DFT results

β-GaS [P6$_{3}$/mmc], 2D sheet, 2 ML by rev-vdW-DF2 -> calculated band gap 2.02 eV; vs observed: GaS (beta-GaS, hexagonal layered, P63/mmc): band gap 2.44 eV (few layers, 10.3 nm, spectroscopic imaging ellipsometry)